First-principles data

formula  space group  case  functional  result  expt.
RuCoNiSi6  I4mm  at 1.5 GPa  DFT-r2SCAN  lattice constant a 3.761 Å; lattice constant c 16.86 Å; density 5.392 g/cm³; mean distance to the nearest neighbour 2.313 Å; shortest distance from Co to its first shell of neighbours 2.279 Å; longest distance from Co to its first shell of neighbours 2.306 Å  -
WNbCo₆  P4/mmm  +1.2% isotropic strain within the (001) plane  DFT-r2SCAN  lattice constant a 3.624 Å; lattice constant c 7.080 Å; density 11.26 g/cm³; mean distance to the nearest neighbour 2.518 Å; shortest distance from Co to its first shell of neighbours 2.503 Å; longest distance from Co to its first shell of neighbours 2.563 Å  -
Sr₂PbMoO₆  Fm3̄m  at p = 4.5 GPa  DFT-PBE  lattice constant a 8.528 Å; density 6.151 g/cm³; mean distance to the nearest neighbour 2.176 Å; mean distance from the Pb site to its 6 nearest neighbours 2.355 Å  -
Sn₃Se₄Te₂  P3̄m1  -1% isotropic strain within the (0001) plane  PBE+D3(BJ)  lattice constant a 3.864 Å; lattice constant c 18.61 Å; density 6.400 g/cm³; mean distance to the nearest neighbour 2.800 Å; shortest distance from Sn to its first shell of neighbours 2.734 Å; longest distance from Sn to its first shell of neighbours 2.921 Å  -
Ta₂NiP₂  P6₃/mmc  -  DFT-PBE  lattice constant a 3.640 Å; lattice constant c 12.69 Å  -
CaBi₂Pb  P4/mmm  -  DFT-r2SCAN  lattice constant a 5.148 Å; lattice constant c 4.632 Å; density 8.998 g/cm³; mean distance to the nearest neighbour 3.463 Å; shortest distance from Bi to its first shell of neighbours 3.463 Å; longest distance from Bi to its first shell of neighbours 3.640 Å  -
aluminum antimonide  F4̄3m  -  DFT-PBE  lattice constant a 6.232 Å; density 4.081 g/cm³; mean distance to the nearest neighbour 2.699 Å  a = 6.14 Å (zincblende, 298 K), density = 4.218 g/cm³ (sphalerite)
In₂NAs  R3m  -3% isotropic strain within the (0001) plane  DFT-PBE  lattice constant a 3.808 Å; lattice constant c 20.41 Å; density 6.193 g/cm³; mean distance to the nearest neighbour 2.302 Å; shortest distance from N to its first shell of neighbours 2.183 Å; longest distance from N to its first shell of neighbours 2.280 Å  -
CaV₂GeO₆  Cc  -  PBE+U  lattice constant a 10.44 Å; lattice constant b 8.966 Å; lattice constant c 5.543 Å; β of the conventional cell 104.1 °  -
CoCuZn₄Hg₄  Cmm2  [100] axis strained uniaxially by -2.4%  DFT-PBE  lattice constant a 5.868 Å; lattice constant b 8.392 Å; lattice constant c 16.69 Å; density 9.587 g/cm³; mean distance to the nearest neighbour 2.509 Å; shortest distance from Cu to its first shell of neighbours 2.442 Å  -
GST  Cm  -  DFT-r2SCAN  lattice constant a 13.60 Å; lattice constant b 6.084 Å; lattice constant c 9.591 Å; density 5.954 g/cm³; mean distance to the nearest neighbour 2.817 Å; β of the conventional cell 133.8 °  Ge2Sb2Te5 (trigonal, P-3m1): density = 6.35 g/cm³ (single crystal, X-ray density)
CdMnSe2  R-3m  -1.5% uniaxial strain along [0001]  DFT-PBE  lattice constant a 3.960 Å; lattice constant c 19.18 Å; density 6.220 g/cm³; mean distance to the nearest neighbour 2.757 Å; shortest distance from Se to its first shell of neighbours 2.723 Å; longest distance from Se to its first shell of neighbours 2.860 Å  -
baddeleyite-type titanium dioxide  P2₁/c  -  DFT-PBE  lattice constant a 4.855 Å; lattice constant b 4.905 Å; lattice constant c 5.105 Å; density 4.434 g/cm³; mean distance to the nearest neighbour 1.907 Å; β of the conventional cell 100.3 °  density = 4.72 g/cm³ (akaogiite)
InVSe₄  P2₁/c  [010] axis strained uniaxially by -0.5%  DFT-PBEsol  lattice constant a 6.274 Å; lattice constant b 6.313 Å; lattice constant c 6.369 Å; density 6.344 g/cm³; mean distance to the nearest neighbour 2.506 Å; shortest distance from Se to its first shell of neighbours 2.441 Å  -
Ba₂Mn₅Ge₃O₁₈  P6̄  -  PBE+U  lattice constant a 6.893 Å; lattice constant c 10.18 Å  -
Ba2NiSeO6  Fm-3m  -  PBE+U  lattice constant a 8.029 Å  -
NbTi₃O₈  C2/m  -  DFT-PBEsol  lattice constant a 9.312 Å; lattice constant b 5.929 Å; lattice constant c 4.656 Å; density 4.709 g/cm³; mean distance to the nearest neighbour 1.967 Å; β of the conventional cell 90.43 °  -
Sn₂GeSe₃  P3̄m1  -  DFT-PBE  lattice constant a 4.183 Å; lattice constant c 10.30 Å; density 5.819 g/cm³; mean distance to the nearest neighbour 2.942 Å; shortest distance from Sn to its first shell of neighbours 3.008 Å; longest distance from Sn to its first shell of neighbours 3.011 Å  -
VNbO4  Cmmm  -  DFT-PBEsol  lattice constant a 6.569 Å; lattice constant b 6.661 Å; lattice constant c 2.954 Å; density 5.341 g/cm³; mean distance to the nearest neighbour 1.972 Å; shortest distance from Nb to its first shell of neighbours 1.993 Å  -
Cu₂OSe  C2  -  DFT (LDA)  lattice constant a 4.447 Å; lattice constant b 4.427 Å; lattice constant c 5.757 Å; density 6.515 g/cm³; mean distance to the nearest neighbour 2.036 Å; β of the conventional cell 92.80 °  -
FeB-type titanium monosilicide  Pnma  +1% isotropic strain within the (100) plane  DFT-PBEsol  lattice constant a 6.400 Å; lattice constant b 3.657 Å; lattice constant c 5.014 Å; density 4.298 g/cm³; mean distance to the nearest neighbour 2.486 Å; shortest distance from Si to its first shell of neighbours 2.407 Å  TiSi (Pnma): a = 6.55, b = 3.64, c = 4.99 Å (published cell of synthetic TiSi, on the paper's own axes); unstrained TiSi (Pnma): density = 4.32 g/cm³ (X-ray)
Si₂GeSn  P3m1  at p = 1 GPa  DFT-PBE  lattice constant a 4.090 Å; lattice constant c 6.757 Å; density 4.198 g/cm³; mean distance to the nearest neighbour 2.440 Å; shortest distance from Si to its first shell of neighbours 2.365 Å; longest distance from Si to its first shell of neighbours 2.553 Å  -
ferruccite (NaBF4)  Cmcm  +1% biaxial strain in the (001) plane  DFT-PBE  lattice constant a 7.004 Å; lattice constant b 6.377 Å; lattice constant c 6.900 Å; density 2.366 g/cm³; mean distance to the nearest neighbour 1.570 Å; shortest distance from B to its first shell of neighbours 1.416 Å  NaBF4 (Cmcm): a = 6.842, b = 6.272, c = 6.795 Å (293 K, synchrotron powder XRD, on the paper's own axes); unstrained NaBF4 (ferruccite, Cmcm): density = 2.5 g/cm³ (given as specific gravity)
WMo  Cmmm  -3% biaxial strain in the (100) plane  DFT-PBE  lattice constant a 3.250 Å; lattice constant b 4.351 Å; lattice constant c 13.06 Å; density 15.09 g/cm³; mean distance to the nearest neighbour 2.709 Å; shortest distance from Mo to its first shell of neighbours 2.703 Å  -